Calculated properties

wurtzite CdS in P63mc | DFT-PBE | calculated minimum direct band gap: 1.093 eV [experiment: band gap = 2.42 eV (wurtzite, at Γ)]
MgCd₄ZnTe₆ in Cm, No. 8, -0.5% biaxial strain parallel to (001) | DFT (LDA) | calculated minimum direct band gap: 0.781 eV
SiO₂ in P6₂22, No. 180, -1.5% biaxial strain parallel to (0001) | BKS (force field) | E(ε) − E(0): 3.068 meV/atom | average of the two in-plane principal stresses (tension taken as positive): -2.370 GPa
Cu₄SbAs in P4mm, No. 99 | PET-OMAD-S (machine-learned potential) | average volume per atom: 15 Å3/atom
Sr₂SnRuO₆ in I4/m, No. 87 | DFT (LDA) | ΔHf: -2.4 eV atom⁻¹
GeSSe in P3m1, No. 156 | DFT-PBE | calculated band-gap energy: 0.0 eV
ZrTi₃O₈ in P4̄m2, No. 115, (110)-plane biaxial strain: -3.6%, cell clamped out of plane | DFT-HSE06 | calculated band-gap energy: 3.6 eV
MgZnGa in I4̄m2, No. 119 | DFT-PBEsol | theoretical density: 4.257 g/cm3 | ⟨dNN⟩: 2.624 Å | lattice parameter a: 4.942 Å | cell length c: 5.093 Å | mean Zn-site bond distance (CN = 6): 2.702 Å
Ti2Nb3N5 in P-6m2 | DFT (LDA) | lattice parameter a: 2.897 Å | cell length c: 13.82 Å | theoretical density: 7.348 g/cm3 | ⟨dNN⟩: 2.161 Å
α-Si₃N₄, -0.8% biaxial strain parallel to (101̄0) | GFN1-xTB (tight binding) | average volume per atom: 11 Å3/atom [experiment: unstrained Si3N4 (P31c): volume = 10.49 Å³/atom (diffraction)]
AuIn₂Sn₂Sb in R3m, No. 160, +1.2% biaxial strain parallel to (0001) | DFT-PBEsol (remark: doubtful) | E(ε) − E(0): 1.417 meV/atom
LiMg in P4/mmm, No. 123 | PW91 | average volume per atom: 20 Å3/atom
PbSiCTe in R3m, No. 160, 1 GPa | rVV10 | calculated band-gap energy: 0.0 eV
Na₂TaNbO₆ in Pmm2, No. 25 | SevenNet-l3i5 (machine-learned potential) (remark: without LO-TO splitting) | highest-frequency Γ mode without LO–TO splitting: 849 cm-1
HInO₂ in Pmn2₁, No. 31, +3% [001] uniaxial strain, lateral dimensions fixed | PET-OMat-S (machine-learned potential) | E(ε) − E(0): 5.225 meV/atom | axial stress under uniaxial loading (tensile positive): 5.136 GPa
FePdCo₂ in I4/mmm, No. 139, (001)-plane biaxial strain: +2.4%, cell clamped out of plane | DFT-r2SCAN | ⟨dNN⟩: 2.624 Å | minimum first-shell coordination distance d_min of Fe: 2.624 Å | d_max from Fe to its first coordination shell: 2.651 Å
Zr₂CN in P4/mmm, No. 123, uniaxial strain ε = -3% along [001] | DFT (LDA) | minimum optical phonon frequency ω_min at the Γ point (imaginary modes negative): 229.1 cm-1
Sn₂GeMgO₄, freestanding sheet, uniaxial strain of +0.8% parallel to the shortest primitive vector | DFT-PBEsol | lattice parameter a: 4.037 Å | cell length b: 7.008 Å | ⟨dNN⟩: 2.023 Å | thickness excluding van der Waals radii: 2.339 Å | minimum first-shell coordination distance d_min of Ge: 1.998 Å | d_max from Ge to its first coordination shell: 2.157 Å
NiCu in Pm3̄m, No. 221 | DFT-PBEsol (remark: doubtful) | density of electronic states g(E) within roughly 0.2 eV on either side of the Fermi level: 1.198 states/eV per atom | spin polarization P close to the Fermi level: -51.80 %
GaN, -0.75% biaxial strain parallel to (0001) | DFT-PBE | strain perpendicular to the (0001) plane: 0.339 %
LaYAl₂O₆ in R32, No. 155 | DFT-PBE | minimum optical phonon frequency ω_min at the Γ point (imaginary modes negative): -83.78 cm-1 | direction-averaged optical dielectric constant: 4.454 | mean long-wavelength refractive index: 2.110 | Δn (ne − no): -0.038
AgInAsCl in P3m1, -2% biaxial strain in the (0001) plane | DFT-r2SCAN | minimum optical phonon frequency ω_min at the Γ point (imaginary modes negative): 23.84 cm-1
LiAlO₂ in P4₁2₁2, No. 92, +1.6% biaxial strain parallel to (001) | PBE0@PBE | calculated band-gap energy: 7.1 eV
rock-salt VC in Fm-3m, +1.6% biaxial strain in the (001) plane | PET-MAD-S 1.6 (machine-learned potential) (remark: without LO-TO splitting) | highest-frequency Γ mode without LO–TO splitting: 507 cm-1